Calculated properties

| formula | space group | system | method | remark | result | observed |
|---|---|---|---|---|---|---|
| LiFeO6Cl | P312 | - | HSE06 hybrid DFT | - | largest local magnetic moment (spin contribution) 1.798 μ_B | - |
| MgMn2Se2Te | Imm2 | using the MgZn2Se2Te cell parameters | r2SCAN+rVV10 | - | largest local magnetic moment (spin contribution) 4.433 μ_B | - |
| LiLa2RuO6 | P21/c | - | HSE06 hybrid DFT | not the ground state; doubtful: differences from other cells or methods may come from unequal k-meshes, smearings or other settings | largest local magnetic moment (spin contribution) 1.816 μ_B | ordered moment 2.2 μB (for Ru, give or take 0.2, by neutron diffraction) |
| CdMnS2 | Pmm2 | - | DFT-LDA | not the ground state | largest local magnetic moment (spin contribution) 4.507 μ_B | - |
| NaDyS2 | R-3m | -2% equibiaxial strain in (11-20) | r2SCAN+SOC | - | largest local magnetic moment (spin contribution) 4.746 μ_B; maximum absolute site-resolved orbital moment m_orb 0.709 μ_B | - |
| hexagonal Gd2O3 | - | - | optB88-vdW+U | - | largest local magnetic moment (spin contribution) 6.837 μ_B | - |
| MnPdO4 | P-1 | - | r2SCANh | - | largest local magnetic moment (spin contribution) 2.940 μ_B | - |
| V2Se5 | C2/c | - | HSE06 hybrid DFT | - | largest local magnetic moment (spin contribution) 2.076 μ_B | - |
| WVTe4 | R3m | - | rVV10 | - | largest local magnetic moment (spin contribution) 1.013 μ_B | - |
| Fe2BiNbO6 | R3 | - | TASK | - | largest local magnetic moment (spin contribution) 3.798 μ_B | - |
| Mn5SSe3Te | R3m | using the Zn5SSe3Te cell parameters | HSE06 hybrid DFT | - | largest local magnetic moment (spin contribution) 4.517 μ_B | - |
| ZrVI6 | P-31m | P = 4 GPa | PBEsol0 | not the ground state | largest local magnetic moment (spin contribution) 2.657 μ_B | - |
| AgCuAsO4 | I-4 | +1.5% shear strain between [100] and [001] | r2SCAN-L | - | largest local magnetic moment (spin contribution) 0.599 μ_B | - |
| Cd2Mn2SeTe3 | P3m1 | - | HSE03 | not the ground state | largest local magnetic moment (spin contribution) 4.671 μ_B | - |
| Ba2RuAlO6 | Fm-3m | +4.5% [110]/[001] shear strain | r2SCAN+D3(BJ)-ATM | not the ground state | largest local magnetic moment (spin contribution) 1.681 μ_B; strain energy 10.45 meV/atom; τ 6.083 GPa | - |
| CoFBr | P21/m | using the CoFCl cell parameters | r2SCAN+rVV10 | - | largest local magnetic moment (spin contribution) 2.604 μ_B | - |
| NaAlVO4 | I-4 | - | r2SCAN+D3(BJ) | - | largest local magnetic moment (spin contribution) 0.776 μ_B | - |
| NiCN2 | P-6m2 | P = 8 GPa | LDA+U | - | largest local magnetic moment (spin contribution) 1.490 μ_B | - |
| Cs2MnCl4Br2 | I4/mmm | - | PBEsol+U | - | largest local magnetic moment (spin contribution) 3.518 μ_B | - |
| CaMgVI6 | P312 | +1% equibiaxial strain in (0001) | r2SCAN+rVV10 | - | largest local magnetic moment (spin contribution) 2.657 μ_B | - |
| NiPtF6 | R-3 | - | PBEsol+SOC | - | largest local magnetic moment (spin contribution) 1.608 μ_B; maximum absolute site-resolved orbital moment m_orb 0.108 μ_B | - |
| Cs2SrMnBr6 | Fm-3m | - | DFT (PBEsol) | - | largest local magnetic moment (spin contribution) 4.458 μ_B | - |
| 2H-VSe2 | P63/mmc | - | r2SCAN+rVV10 | - | largest local magnetic moment (spin contribution) 1.128 μ_B | - |
| MnBeZn2O4 | I-42m | using the MgBeZn2O4 cell parameters | HSE06 hybrid DFT | - | largest local magnetic moment (spin contribution) 4.220 μ_B | - |